{"formula": "monoclinic C10H24P2O4", "sg": "C2/m, monoclinic", "xc": "r²SCAN+D3(BJ)", "lattice constant b [Å]": 8.569, "density [g/cm³]": 1.210, "mean distance to the nearest neighbour [Å]": 1.204, "β of the conventional cell [°]": 118.6, "shortest distance from H to its first shell of neighbours [Å]": 1.090, "longest distance from H to its first shell of neighbours [Å]": 1.432}
{"formula": "triclinic NaC9H7O7", "sg": "P-1, triclinic", "case": "-1% strain applied along the [001] axis", "xc": "r²SCAN", "remark": "doubtful: two programs disagree under PBEsol", "lattice constant b [Å]": 7.092, "longest distance from O to its first shell of neighbours [Å]": 1.474, "observed": "NaC9H7O7 (P-1): a = 7.053, b = 7.124, c = 10.566 Å (single crystal, 296 K, single-crystal X-ray diffraction, on the paper's own axes)"}